[PBEsol] CdTbCsSe3 (space group Cmcm): cell volume per atom = 30.7 Å³ per atom [experiment: volume = 31.23 Å³/atom (153 K, diffraction)]
[PBE0] monoclinic indium orthotantalate: effective isotropic shear modulus μ = 77.8 GPa, E_iso = 206 GPa, ν_iso = 0.323, c11 = 279 GPa, c12 = 158 GPa, c13 = 160 GPa
[evGW0] KSb (space group P21/c), on the r2SCAN+rVV10 structure: calculated band gap = 1.69 eV [experiment: band gap = 0.9 eV]
[rev-vdW-DF2] tungsten(IV) chloride (space group C2/m): formation enthalpy = -1.02 eV atom⁻¹ [experiment: formation enthalpy = -106 kcal/mol (298 K)]
[rev-vdW-DF2] barium copper sulfide fluoride (space group P4/nmm): cell volume per atom = 18.8 Å³ per atom
[PBE+D3] palladium cobalt oxide delafossite: cell volume per atom = 10.3 Å³ per atom
[r2SCAN0] KTP-type KTA: cell volume per atom = 14.3 Å³ per atom [experiment: volume = 14.57 Å³/atom (diffraction)]
[optB88-vdW] diamond cubic Si (space group Fd-3m) (remark: without LO-TO splitting): top zone-centre optical mode = 503 1/cm [experiment: highest zone-centre phonon = 520.4 cm⁻¹ (diamond cubic, Raman spectroscopy)]
[r2SCAN+D4] L10 iron platinum (space group P4/mmm): cell volume per atom = 13.8 Å³ per atom [experiment: volume = 13.70 Å³/atom (diffraction)]
[r2SCAN+rVV10] diiron arsenide (space group P4/nmm): a = 3.810 Å, c-axis length = 5.697 Å [experiment: a = 3.634, c = 5.985 Å (Cu2Sb type)]
[PBE0] Hg6Cs2S7 (space group P42nm): calculated band gap = 2.05 eV [experiment: band gap = 1.64 eV (direct)]
[BLYP] beta-dimagnesium silicide: long-wavelength transverse optical (TO) phonon frequency = 250 1/cm [experiment: zone-centre TO phonon = 278 cm⁻¹ (infrared absorption maximum)]
[r2SCAN] B2 GaRu (space group Pm-3m): a = 2.999 Å [experiment: a = 3.01 Å (CsCl type)]
[revTPSS] CsBi4Te6 (space group C2/m): cell volume per atom = 37.2 Å³ per atom [experiment: volume = 36.49 Å³/atom (293 K, diffraction)]
[BLYP] spinel zinc chromite (remark: the highest polar mode's): long-wavelength transverse optical (TO) phonon frequency = 551 1/cm
[BEEF-vdW] C15 TaCo2 (space group Fd-3m): μ_spin(Co) = 0.44 μ_B
[r2SCAN-L] PbCsI2Br (space group Pnma): formation enthalpy = -1.26 eV atom⁻¹
[vdW-DF-cx] ferrous orthotitanate (space group Imma) (remark: in the model cell's axes, which needn't be the real crystal's): c11 = 213 GPa, c12 = 130 GPa, c13 = 143 GPa, c33 = 225 GPa, c44 = 42.6 GPa, c66 = 27.0 GPa
[r2SCANh] greenockite (cadmium monosulfide) (remark: the highest of several in any direction): longitudinal-optical (LO) phonon frequency at the Brillouin zone center = 300 1/cm [experiment: zone-centre LO phonon = 38.2 meV, or 308 cm⁻¹]
[MS2] 2H-tungsten(IV) selenide (space group P63/mmc): calculated E_g^dir = 1.63 eV [experiment: smallest direct gap = 1.71 eV (2H, 77 K, A exciton transition energy, exciton binding not added)]
[PBEsol] thio-LISICON Li4GeS4: formation enthalpy = -1.08 eV atom⁻¹
[r2SCAN] skutterudite cobalt triarsenide (space group Im-3): E_coh = 3.60 eV atom⁻¹
[LAK] livingstonite (HgSb4S8): cell volume per atom = 28.5 Å³ per atom [experiment: volume = 24.06 Å³/atom (diffraction)]
[HSE06] barium zinc oxysulfide (space group Cmcm), on the r2SCAN structure: calculated band gap = 3.41 eV [experiment: band gap = 3.9 eV (powder, diffuse reflectance)]